hexagonal Ti-Ir-Ni-Ga compound Ti3Ir2NiGa3 in P-62m / r2SCAN+rVV10 / atomic volume: 14.5 A^3/atom
hexagonal Na2LiSb (sodium lithium antimonide) in P6_3/mmc / HSE / atomic volume: 25.7 A^3/atom
orthorhombic Be2PN3 in Cmc2_1, under uniaxial strain of -0.75% in the [001] direction / rMS-RPBEl / atomic volume: 7.9 A^3/atom
rhombohedral KNaF2 (potassium sodium fluoride) in R-3m / r²SCAN / atomic volume: 22.9 A^3/atom
monoclinic BaMgPO4F in C2/c / GGA-PBEsol / atomic volume: 13.2 A^3/atom
SrCa5P3At3 in Cm / r²SCAN / atomic volume: 31.8 A^3/atom
W2IrPt in Pmm2 / vdW-DF-cx / atomic volume: 14.9 A^3/atom
orthorhombic Ca4N2Se in Cmcm / r²SCAN / atomic volume: 19.7 A^3/atom
tetragonal Li2MnSnSe4 (lithium manganese tin selenide) in I-4, under biaxial strain of -3% in the (001) plane / GGA-PBEsol / atomic volume: 24.2 A^3/atom
hexagonal Y-Cd-Ga compound YCdGa in P6_3mc, at 4 GPa / r²SCAN / atomic volume: 21.3 A^3/atom
CdPbSSe in R3m / MACE-MPA-0 (machine-learned potential) / atomic volume: 32.8 A^3/atom
orthorhombic La-Ga-Al compound LaGaAl3 in Fmm2 / PBEsol+U / atomic volume: 20.3 A^3/atom
monoclinic AcLaTl2Se2S2 in P2/m / SG4 / atomic volume: 30.4 A^3/atom
monoclinic Sc4SbTe4 in C2/m, under uniaxial strain of -2% in the [001] direction / N12 / atomic volume: 25.8 A^3/atom
trigonal LaZn2Ge2 (lanthanum zinc germanide) in P-3m1 / r²SCAN / atomic volume: 22.0 A^3/atom
trigonal NaLiZnSe2 (sodium lithium zinc selenide) in P3m1 / AM05 / atomic volume: 21.0 A^3/atom
orthorhombic MgZn2O3 (magnesium zinc oxide) in Immm / GGA-PBEsol / atomic volume: 9.6 A^3/atom
orthorhombic Hf3SiO8 in Immm / GGA-PBEsol / atomic volume: 11.2 A^3/atom
hexagonal LuCuSi (lutetium copper silicide) in P6_3mc, under biaxial strain of +1% in the (0001) plane / PET-OMat-S (machine-learned potential) / atomic volume: 17.3 A^3/atom; vs experimental value: unstrained LuCuSi (P63/mmc): volume 17.33 Å³/atom (diffraction)
Zn2SSe in Cm / HSE / atomic volume: 21.5 A^3/atom
rhombohedral Y2In2S (yttrium indium sulfide) in R-3m, under biaxial strain of +2% in the (0001) plane / PET-MAD-S 1.6 (machine-learned potential) / atomic volume: 27.1 A^3/atom
tetragonal Ta-Fe-Co compound Ta4FeCo in I422 / TM / atomic volume: 15.3 A^3/atom
Cd3Zn2Te5 in R3m, +1.5% uniaxial strain along [11-20] / PET-OMat-S (machine-learned potential) / atomic volume: 33.8 A^3/atom
delafossite InCuO2 in R-3m / PET-OMAD-S (machine-learned potential) / atomic volume: 13.7 A^3/atom; vs experimental value: volume 13.60 Å³/atom (diffraction)
monoclinic Sr3CaSe8 (strontium calcium selenide) in P2, under uniaxial strain of +0.8% in the [001] direction / GGA-PBEsol / atomic volume: 27.2 A^3/atom
monoclinic Sr2Bi2O2Se3 in C2/m / SevenNet-l3i5 (machine-learned potential) / atomic volume: 25.3 A^3/atom; vs experimental value: Sr2Bi2O2Se3 (P21/c): volume 24.33 Å³/atom (295 K, diffraction)
Ca2AgSi in Fm-3m / r2SCAN+SOC / atomic volume: 23.7 A^3/atom
SrCuSb in P-6m2 / GGA-PBEsol / atomic volume: 25.5 A^3/atom
trigonal InAl2N3 (indium aluminum nitride) in P3m1 / r2SCAN-L / atomic volume: 12.1 A^3/atom
TaF4 in I4/mmm / optB86b-vdW / atomic volume: 13.1 A^3/atom
orthorhombic Nb-W compound NbW3 in Immm, at 8 GPa / SevenNet-0 (machine-learned potential) / atomic volume: 16.2 A^3/atom
rhombohedral ZrTi2NbN4 (zirconium titanium niobium nitride) in R3m / r²SCAN / atomic volume: 10.4 A^3/atom